First-principles data

compound & space group & case & functional & remark & result & expt. \\
\hline
Fe$_{2}$Co$_{2}$Ge & R$\bar{3}$m, No. 166 & (11$\bar{2}$0) surface plane & r2SCAN & - & vacuum work function 4.77 eV & - \\
calcium hexafluoroplatinate(IV) (CaPtF$_{6}$) & R$\bar{3}$, No. 148 & - & r2SCAN+rVV10 & - & ΔH$_{f}$ -2.60 eV atom⁻¹ & - \\
tricalcium tellurate (Ca$_{3}$TeO$_{6}$) & R$\bar{3}$, No. 148 & - & r2SCAN & - & mass density 4.06 g/cm3; energy relative to competing phases -75 meV atom⁻¹; E$_{coh}$ per atom 5.18 eV atom⁻¹ & - \\
Hf$_{5}$Sn$_{2}$ & R$\bar{3}$m, No. 166 & - & r2SCAN & the magnetic order is undecided & highest magnetic moment on any atom 0.29 Bohr magnetons; magnetic polarization J 0.00 T; magnitude of the spin polarization at the Fermi level 0.00 %; ferromagnetic stabilization energy relative to the lowest competing magnetic order -2 meV per magnetic atom & - \\
ordered Hf$_{0.5}$Zr$_{1.5}$N & P$\bar{3}$m1, No. 164 & V in dilute solid solution & r2SCAN & - & vanadium heat of solution 0.98 eV; heat of solution of vanadium at its solubility limit 1.12 eV; V-induced volume change per dopant atom -5.0 Å^3 & - \\
Zr$_{5}$Sb$_{4}$ & P6$_{3}$/mcm, No. 193 & - & r2SCAN & - & V/N 22.3 Å³ per atom & - \\
SrGd2O4 & Pnma & - & HSE06 & - & computed energy band gap 5.04 eV & - \\
ordered Hf$_{0.75}$Zr$_{0.25}$O$_{2}$ & I$\bar{4}$2m, No. 121 & (112) surface plane & r2SCAN & - & surface energy per unit area 1.35 J/m² & - \\
scandium monosilicate (Sc$_{2}$SiO$_{5}$) & C2/c, No. 15 & - & r2SCAN & - & computed energy band gap 5.09 eV & - \\
HfFe$_{3}$Co$_{8}$Ga$_{4}$ & R$\bar{3}$m, No. 166 & - & r2SCAN & - & magnetization M 1.03 μ_B/atom & - \\
metallic uranium (U) & Cmcm, No. 63 & - & r2SCAN & - & ΔH$_{f}$ 0.00 eV atom⁻¹ & - \\
Ce$_{2}$Rh$_{6}$Be & Fm$\bar{3}$m, No. 225 & - & r2SCAN & - & ΔH$_{f}$ -0.71 eV atom⁻¹ & - \\
InNbO$_{3}$ & R$\bar{3}$, No. 148 & - & HSEsol & - & magnetization M 0.00 μ_B/atom & - \\
Zr$_{2}$TaC$_{2}$ & Pmmm, No. 47 & - & r2SCAN & - & bulk modulus B 212 GPa & - \\
InSiSe$_{3}$ & P$\bar{3}$1m, No. 162 & - & the RPA on parting layers (on PBEsol's orbitals, with optB86b-vdW's spacing and relaxation) & - & E$_{exf}$ (RPA) 15.5 meV Å⁻² & - \\
FePt$_{3}$Be$_{2}$ & P4/mmm, No. 123 & - & r2SCAN & - & V/N 12.2 Å³ per atom & - \\
gamma-Nb$_{4}$N$_{3}$ & I4/mmm, No. 139 & Ru in dilute solid solution & r2SCAN & - & ruthenium heat of solution 1.86 eV; heat of solution of ruthenium at its solubility limit 2.03 eV; Ru-induced volume change per dopant atom -2.8 Å^3 & - \\
MnPd$_{6}$Bi & P4/mmm, No. 123 & - & r2SCAN & - & shear modulus G 45 GPa; Young's modulus 124 GPa & - \\
chalcopyrite silver aluminum ditelluride & - & - & HSEsol & - & computed energy band gap 2.09 eV & band gap 2.3 eV \\
B20 RuGe & - & - & r2SCAN+rVV10 & - & mass density 10.19 g/cm3; energy relative to competing phases 3 meV atom⁻¹; E$_{coh}$ per atom 5.66 eV atom⁻¹ & - \\
MgIrO4 & P2/c & (110) surface & r2SCAN & on (110), nearest to O & H$_{2}$ dissociation barrier starting from the gas-phase molecule at the r2SCAN level 0.515 eV; r2SCAN H$_{2}$* dissociation barrier 0.72 eV; TS energy for H$_{2}$ bond scission calculated with the r2SCAN meta-GGA 0.52 eV & - \\
Th$_{2}$CoC & Cmcm, No. 63 & (111) surface plane, nonmagnetic calculation & r2SCAN & - & vacuum work function 2.97 eV & - \\
CsAlSiO$_{4}$ & Pnma, No. 62 & - & r2SCAN & - & magnetization M 0.00 μ_B/atom & - \\
HoPt3 & Pm-3m & - & r2SCAN & - & ΔH$_{f}$ -1.14 eV atom⁻¹ & - \\
rock-salt lead polonide & - & (331) surface plane & r2SCAN+rVV10 & - & surface energy per unit area 0.45 J/m² & - \\
ScMoSi & P$\bar{6}$2m, No. 189 & (11$\bar{2}$0) surface plane, slab: large & RPBE & - & adsorption energy of CO calculated with the RPBE functional -2.738 eV & - \\
Ti2GeSi & P21/m & dilute As solute & r2SCAN & - & arsenic heat of solution -0.16 eV; heat of solution of arsenic at its solubility limit 0.64 eV; As-induced volume change per dopant atom 0.1 Å^3 & - \\
Ag$_{2}$AlBO$_{4}$ & I$\bar{4}$, No. 82 & - & HSE06 & - & ΔH$_{f}$ -1.75 eV atom⁻¹ & - \\
Ti$_{6}$PtAu & Pm$\bar{3}$, No. 200 & - & r2SCAN & - & V/N 16.2 Å³ per atom & - \\
FeAlB & Pmma, No. 51 & (311) surface plane & RPBE & - & energy of carbon adsorption with the revised Perdew–Burke–Ernzerhof (RPBE) functional 1.52 eV & - \\
Eu$_{4}$Sb$_{2}$O & I4/mmm, No. 139 & - & r2SCAN & - & bulk modulus B 49 GPa & - \\
Fe$_{5}$Ni$_{6}$Ge & Immm, No. 71 & - & r2SCAN & - & magnetization M 1.50 μ_B/atom & - \\